Calculations on C₁₀H₄Cl₂N₄Se₄ (P2₁/c, monoclinic) with PET-OMat-S+D3(BJ) (machine-learned potential) (remark: doubtful: it relaxed to a cell whose proportions differ from the given one's by over 8%) yield a lowest Γ-point phonon frequency excluding acoustic modes (imaginary reported as negative) of 16.78 1/cm.

With PBEsol, we obtain for NaCl-type plutonium arsenide a volumetric mass density of 11.18 g cm⁻³, a mean nearest-neighbor separation of 2.872 Å, an a of 5.744 Å and an average nearest-neighbor distance at the 6-coordinate As site of 2.872 Å. When it is measured, the density is 10.39 g/cm³ (NaCl type, X-ray density, X-ray diffraction) and a = 5.855 Å (quoted from Gorum).

Calculations on Al3 As5 Ga4 P2 (Imm2, orthorhombic) with r²SCAN+rVV10 yield a computed bandgap of 1.63 eV.

Calculations on marcasite iron disulfide (Pnnm, orthorhombic) (+2.4% [010] uniaxial strain) with optB88-vdW yield a me* of 1.45 m_e.